First-principles data

Cd5HgTe6 (space group C2/m) was studied in LAK (remark: doubtful: it includes the strain energy of another functional's geometry), where its formation energy equals -0.3 eV/atom. InBN2 (space group P3m1) was studied in LDA (remark: doubtful), where its formation energy equals -0.1 eV/atom. Within rev-vdW-DF2, Sn2SbTaO6 (space group Amm2) is found to have a density of 6.386 g/cm³, a mean distance to the nearest neighbour of 2.046 Å, a lattice constant a of 6.382 Å, a lattice constant b of 3.832 Å, a lattice constant c of 13.53 Å and a mean distance from the Ta site to its 4 nearest neighbours of 1.924 Å. Within PBE, hafnium dioxide (space group Pca2_1) (under uniaxial strain of +2% in the [100] direction) is found to have a longest distance from O to its first shell of neighbours of 2.335 Å and a mean transverse strain of -0.363 %. VTaO4 (space group Cmmm) (under biaxial strain of -0.5% in the (100) plane) was studied in PBE, where its magnetic moment equals 0.3 μB/atom. Within PBE, ZrSiC2 (space group P3m1) is found to have a formation energy of -0.1 eV/atom. Within r2SCAN, BaSrIn2O5 (space group Cc) (+0.5% uniaxial strain along [100]) is found to have a volume of 16 Å³/atom. La2NiAlO6 (space group P4/mmm) was studied in PBE (remark: doubtful), where its largest spin moment on one atom equals 0.196 μB. Within PBE, ZnWO3 (space group R-3c) is found to have a volume of 11 Å³/atom. Cd2P2O7 (space group C2/m) (at 3 GPa) was studied in SevenNet-l3i5 (machine-learned potential), where its volume equals 13 Å³/atom. Measurements on Cd2P2O7 (P-1) at ambient pressure find a volume of 12.12 Å³/atom (292 K, diffraction). NiSi2 (space group Fm-3m) (at 8 GPa) was studied in PBEsol, where its lowest optical phonon at the zone centre (negative if imaginary) equals 339.2 cm⁻¹. copper dialuminide (space group I4/mmm) was studied in WC, where its density of states within about 0.2 eV of the Fermi level equals 0.345 states/eV per atom and its mean Fermi velocity equals 11.52 10⁵ m/s. PdPtSi (space group P-62m) was studied in PBE (remark: without LO-TO splitting), where its highest zone-center phonon equals 375 cm-1. Within GFN1-xTB (tight binding), Si3C (space group R3m) (uniaxial ε_[0001] = -3%, ε⊥ = 0) (remark: doubtful: it relaxed to a cell whose proportions differ from the given one's by over 8%) is found to have a lowest optical phonon at the zone centre (negative if imaginary) of 118.9 cm⁻¹. Within PET-OMAD-S+D3(BJ) (machine-learned potential), Ga3AlN4 (space group Pm) (+2.4% uniaxial strain along [010], other dimensions held) is found to have an energy relative to the unstrained cell of 6.656 meV/atom and a uniaxial stress, positive in tension of 7.940 GPa. Within PET-OMat-S (machine-learned potential), MnCoPt3Pd3 (space group P-4m2) (under uniaxial strain of -1.2% in the [001] direction) is found to have a volume of 15 Å³/atom.